DFT results

LaNiSi (I41md, no. 109)
functional: r2SCAN
occupation n_5d per La atom: 2.2
occupied La 5d band centre relative to EF: -2.44 eV
occupation n_4f per La atom: 0.2
occupied La 4f band centre relative to EF: -1.56 eV
occupation n_3d per Ni atom: 8.9
occupied Ni 3d band centre relative to EF: -1.89 eV

Sr2CaO3 (Fddd, no. 70)
functional: r2SCAN
bandgap pressure coefficient αP: -5.5 meV/GPa
calculated slope of Eg versus the natural logarithm of volume: 0.55 eV
calculated rate of change of the minimum vertical gap with the natural logarithm of volume: 0.52 eV
incompressibility K: 99.4 GPa

Fr3TiF6 (Immm, no. 71)
functional: HSE06
largest magnitude of the magnetisation integrated over one Ti-centred atomic sphere: 0.72 μB

TiTaMn2 (Fm-3m, no. 225)
functional: r2SCAN
calculated band gap including spin-orbit coupling: 0.00 eV

Sm3Co3Ga (Cmcm)
functional: r2SCAN
average volume of samarium atoms by Bader partitioning: 20.7 Å³
average volume of cobalt atoms by Bader partitioning: 19.2 Å³
average volume of gallium atoms by Bader partitioning: 20.9 Å³

La2Ge2Se (R-3m)
functional: r2SCAN+rVV10
V/N: 26 Å^3/atom

FeTa2S4 (P-3m1, no. 164)
functional: r2SCAN+rVV10
occupation n_3d per Fe atom: 6.6
occupied Fe 3d band centre relative to EF: -2.93 eV
occupation n_5d per Ta atom: 4.0
occupied Ta 5d band centre relative to EF: -3.49 eV
occupation n_3p per S atom: 4.5
occupied S 3p band centre relative to EF: -4.53 eV

NaAg2GaF8 (C2/m, no. 12)
functional: r2SCAN
V/N: 14 Å^3/atom

C16H10Br2F4N6O2 (P-1, no. 2)
functional: r2SCAN+rVV10 shifted to the HSE06 gap
direct absorption edge (α = 1 μm⁻¹): 4.26 eV
calculated E_onset − Eg: 0.28 eV
direct absorption edge (α = 10 μm⁻¹): 5.16 eV
direct contribution to the absorption coefficient at 589 nm: 0.00 per μm
ideal PCE at 0.5 μm absorber thickness (direct transitions only): 0.0 %

FrCo5Se8 (C2/m)
functional: r2SCAN
N(EF) with SOC: 0.12 per eV per atom

AgNiSe2 (P63/mmc, no. 194)
functional: r2SCAN
lightness (L*): 70
redness (a*): -2
b*: 0.00
C*ab: 2

Sc2InSn (P4/mmm, no. 123)
functional: r2SCAN
⟨q_Bader⟩(Sc): 1.22 e
⟨q_Bader⟩(In): -1.06 e
⟨q_Bader⟩(Sn): -1.39 e

Sr2Ag (Pnma, no. 62)
functional: r2SCAN
principal component of the electric field gradient at the silver site: 2.33 ×10²¹ V/m²
ηQ(Ag): 0.87

KInS2 (C2/c, no. 15)
functional: r2SCAN+rVV10
me* (3° from [100]): 0.29 m_0
electron m* (∥ b): 0.30 m_0
electron effective mass along a direction 3° from the reciprocal axis c*: 0.40 m_0

TaCoGa5 (P4/mmm, no. 123)
functional: r2SCAN
imaginary part of the interband dielectric function at 0.5 eV: 67
imaginary part of the interband dielectric function at 0.75 eV: 40
imaginary part of the interband dielectric function at 1 eV: 23
imaginary part of the interband dielectric function at 1.25 eV: 23
imaginary part of the interband dielectric function at 1.5 eV: 19
imaginary part of the interband dielectric function at 2 eV: 21

CoRuO4 (I41md, no. 109)
functional: r2SCAN+U
⟨q_Bader⟩(Co): 1.58 e
⟨q_Bader⟩(Ru): 2.06 e
⟨q_Bader⟩(O): -0.91 e

RbBaCrCl6 (P-31c, no. 163)
functional: r2SCAN+U+rVV10
net magnetization: 0.13 T

Cs3Ba2USe6 (C2/m, no. 12)
functional: r2SCAN+rVV10
nearest-neighbour U–Se distance: 2.79 Å
nearest-neighbour Ba–Se distance: 3.25 Å
nearest-neighbour Cs–Se distance: 3.54 Å

Sc2ZrIn3 (P4/mmm, no. 123)
functional: r2SCAN
principal component of the electric field gradient at the scandium site: 1.11 ×10²¹ V/m²
ηQ(Sc): 0.00
unsigned quadrupole coupling constant (QCC) of Sc: 5.90 MHz
frequency of the uppermost Sc NQR line: 1.26 MHz
principal component of the electric field gradient at the zirconium site: 5.06 ×10²¹ V/m²
ηQ(Zr): 0.00

Hf2TiNi4As4 (Pm)
functional: r2SCAN
enthalpy of formation: -0.8 eV/atom

Y3Zn2Al (P4/mmm, no. 123)
functional: r2SCAN
unscreened Drude plasma frequency ħω_p: 3.59 eV
minimum unscreened plasma energy over polarizations: 3.38 eV
position of the lowest plasmon resonance: 12.98 eV
solar absorptance αs (opaque): 46 %
visible light transmittance of a 10 nm film: 22 %
hyperbolic window width: 0.00 eV

HfNb4Mn5 (P4/mmm, no. 123)
functional: r2SCAN
⟨q_Bader⟩(Hf): 1.16 e
⟨q_Bader⟩(Nb): 0.72 e
⟨q_Bader⟩(Mn): -0.81 e

Sr10Fe5WMo4O30 (P-1)
functional: HSE06
calculated bandgap energy: 0.6 eV

CoNiPd14 (Amm2, no. 38)
functional: r2SCAN
μ_Co: 2.37 μB
μ_Ni: 1.22 μB

CsTm2Cu3Se5 (Cmcm, no. 63)
functional: r2SCAN
selenium 4p band centre (filled states only, valence band top at zero): -3.22 eV

KCuTe (P63/mmc)
functional: r2SCAN+rVV10
unsigned quadrupole coupling constant (QCC) of Cu: 49.0 MHz
frequency of the uppermost Cu NQR line: 24.5 MHz
principal component of the electric field gradient at the tellurium site: -13.0 ×10²¹ V/m²
ηQ(Te): 0.00

Pd2Pt3Cu3 (C2/m, no. 12)
functional: r2SCAN
real part of the relative permittivity at 633 nm: -13
imaginary part of the dielectric constant at a wavelength of 633 nm: 23

HfTiO4 (P1)
functional: r2SCAN
convex hull distance ΔE_hull: 29 meV/atom
atomization energy per atom: 7.27 eV/atom
volumetric mass density: 7.18 g/cm³
formation energy with SOC: -3.533 eV/atom
lab value: HfTiO4 (Pbcn): density 7.21 g/cm³; HfTiO4 (orthorhombic alpha-PbO2 type, disordered, Pbcn): formation enthalpy -2034 kJ/mol (powder, 298 K, oxide-melt solution calorimetry with tabulated oxide enthalpies)

TlCu2O2(SeO4)2 (C2/m)
functional: r2SCAN
normalized volume derivative of the magnetic moment, (V/M)(dM/dV): -0.02
incompressibility K: 21.6 GPa

FeNiAl2 (P4/mmm)
functional: r2SCAN
volume-normalized absorption cross section of a small nanosphere in water (400–700 nm): 20 μm²/μm³
volume-normalized absorption cross section of a small nanosphere in water (700–1350 nm): 4.7 μm²/μm³

Zr3NiAl3Ge2 (P-62m)
functional: r2SCAN
avg. Im ε_inter for λ from 800 to 2500 nm: 29

AgCuPtF6 (P42nm, no. 102)
functional: HSE06
calculated min. direct gap: 1.35 eV
calculated band gap including spin-orbit coupling: 1.36 eV
calculated Eg^dir (with SOC): 1.38 eV